With r2SCAN+SOC, we obtain for Au₂ZnGa₃ (space group Pn3̄m, no. 224) a heat of formation of -0.2 eV atom⁻¹.

With DFT-r2SCAN, we obtain for ScPd6Sb (space group P4/mmm) (-1.2% biaxial strain in the (100) plane) a length of lattice vector c of 3.979 Å, a crystal density of 10.60 g/cm3, an average nearest-neighbor distance ⟨dNN⟩ of 2.768 Å, a minimum first-shell distance around Sb of 2.782 Å, a longest Sb bond length in the first coordination shell of 2.848 Å and an out-of-plane strain normal to (100) of 1.148 %.

Calculations on HfSnS₄ (space group C2/m, no. 12) (-3% biaxial strain in the (100) plane) with rev-vdW-DF2 yield a mean atomic volume of 22 Å3/atom.

With DFT-HSE06, we obtain for Au₃Al (space group Immm, no. 71) (remark: doubtful: it includes the strain energy of another functional's geometry) a heat of formation of -0.2 eV atom⁻¹.

Calculations on AuAl (space group P2₁/m, no. 11) (+1.5% uniaxial strain along [001], other dimensions held) with HISS yield a computed Eg of 0.0 eV. As measured, unstrained AuAl (monoclinic B31, P21/m) has a band gap of 0 eV (metallic, no gap).

With DFT (LDA), we obtain for Mn3Ge (space group P63/mmc) (at 4 GPa) a N(E) within ~0.2 eV of EF of 1.472 states/eV per atom, a DOS spin polarization near EF of 51.25 % and a largest single-site spin moment (m_max) of 1.160 Bohr magnetons. In the lab, Mn3Ge (P63/mmc) shows an ordered moment of 2.5 μB (for Mn, roughly, at 100 K, by neutron diffraction, on a powder).

Calculations on SrPtCuGe₂ (space group I4̄m2, no. 119) with OFR2 yield a computed Eg of 0.0 eV.

Calculations on Ag₂HgSnS₂Se₂ (space group Amm2, no. 38) with DFT-r2SCAN yield a crystal density of 5.968 g/cm3, an average nearest-neighbor distance ⟨dNN⟩ of 2.512 Å, a cell parameter a of 8.348 Å, a length of lattice vector b of 8.323 Å and a length of lattice vector c of 12.13 Å.

Calculations on Sr4OSe3 (space group P4/mmm) with DFT-PBEsol yield a mean atomic volume of 27 Å3/atom.

Calculations on Sr₂MnNbO₆ (space group I4/m, no. 87) with DFT-PBEsol yield a heat of formation of -2.8 eV atom⁻¹.

Calculations on Ge2Si2C (space group Imm2) with GFN1-xTB (tight binding) yield a N(E) within ~0.2 eV of EF of 0.106 states/eV per atom.

With DFT-HSE06, we obtain for WMoPt2 (space group P4/mmm) a computed Eg of 0.0 eV.